DFT results

According to LDA, tetragonal BaGa<sub>2</sub>Ge<sub>2</sub> (I4/mmm) (cell parameters taken from BaSn<sub>2</sub>Ge<sub>2</sub>) has a computed energy gap of 0.00 eV.

According to LDA, orthorhombic AgInSTe (I2<sub>1</sub>2<sub>1</sub>2<sub>1</sub>) has a computed energy gap of 0.16 eV.

According to HISS, orthorhombic MgZnAl (Imma) has a computed energy gap of 0.00 eV.

At the r2SCAN+rVV10 level, hexagonal Ca<sub>3</sub>Al<sub>4</sub>Zn<sub>2</sub> (P-62m) (cell parameters taken from Ca<sub>3</sub>Al<sub>4</sub>Sn<sub>2</sub>) shows a computed energy gap of 0.00 eV.

At the N12-SX level, Sn2TiS3Se3 (P3m1) shows a computed energy gap of 1.00 eV.

Measurements on HgS (P3221) find a band gap of 2.0 eV (hexagonal, 300 K). According to HSE06+D3(BJ), cinnabar (mercury sulfide) has a computed energy gap of 2.12 eV.

According to HSE06, rhombohedral FrOsF<sub>6</sub> (R-3m) (biaxially strained by +2% in the (10-10) plane) has a computed energy gap of 3.73 eV.

At the DSH level, Mo3SSe4Te (Cm) (-3.6% biaxial strain in the (100) plane, other dimensions held) shows a computed energy gap of 1.21 eV.

At the LDA level, hexagonal TaCuSn (P6<sub>3</sub>/mmc) shows a computed energy gap of 0.00 eV.

According to HISS, tetragonal MoRhCu<sub>2</sub> (P4/mmm) (remark: doubtful: it relaxed to a cell whose proportions differ from the given one's by over 8%) has a computed energy gap of 0.00 eV.

At the HLE17 level, cubic HfAuAl (F-43m) (+1% (001) biaxial strain, out-of-plane dimension fixed) shows a computed energy gap of 0.40 eV.

According to WC, cubic CaSiO3 perovskite (Pm-3m) (+4.5% biaxial strain in the (110) plane) has a computed energy gap of 2.67 eV.

At the WC level, orthorhombic Ca<sub>2</sub>ZnSSe<sub>2</sub> (Cmc2<sub>1</sub>) shows a computed energy gap of 2.20 eV.

According to HSEsol, BaMg (Pmma) has a computed energy gap of 0.00 eV.

At the HSE06 level, YSc3Ga2N6 (P2/m) shows a computed energy gap of 1.62 eV.

In the lab, HfS2 (P-3m1) shows a band gap of 2.06 eV (20 K, transmittance and thermoreflectance). According to DD-PBE0, 1T-hafnium disulfide (P-3m1) has a computed energy gap of 1.68 eV.

Experiment gives Pd (phase not stated) a band gap of 0 eV (a metal, no gap). At the WC level, hexagonal close-packed palladium shows a computed energy gap of 0.00 eV.

At the HSE06 level, trigonal Ba<sub>2</sub>SrSb<sub>2</sub> (P-3m1) shows a computed energy gap of 0.65 eV.

At the HSE12 level, tetragonal Pd<sub>5</sub>Au<sub>2</sub>Cu (I4/mmm) shows a computed energy gap of 0.00 eV.

According to LDA, rhombohedral sodium hydride (NaH) (R3m) has a computed energy gap of 2.75 eV.

At the GW (G0W0@r2SCAN) level, cubic MgS<sub>2</sub> (Pa-3) (biaxially strained by +2% in the (001) plane) shows a computed energy gap of 4.29 eV.

According to GW (G0W0@HSE06), rhombohedral CaZnBr<sub>2</sub> (R-3m) (cell parameters taken from CaHgBr<sub>2</sub>) has a computed energy gap of 4.48 eV.

According to HSE06, HfSnO4 (Cmmm) has a computed energy gap of 4.11 eV.

At the DD-RSH-CAM level, rhombohedral ScAlN<sub>2</sub> (R3m) (biaxially strained by +2% in the (0001) plane) shows a computed energy gap of 4.57 eV.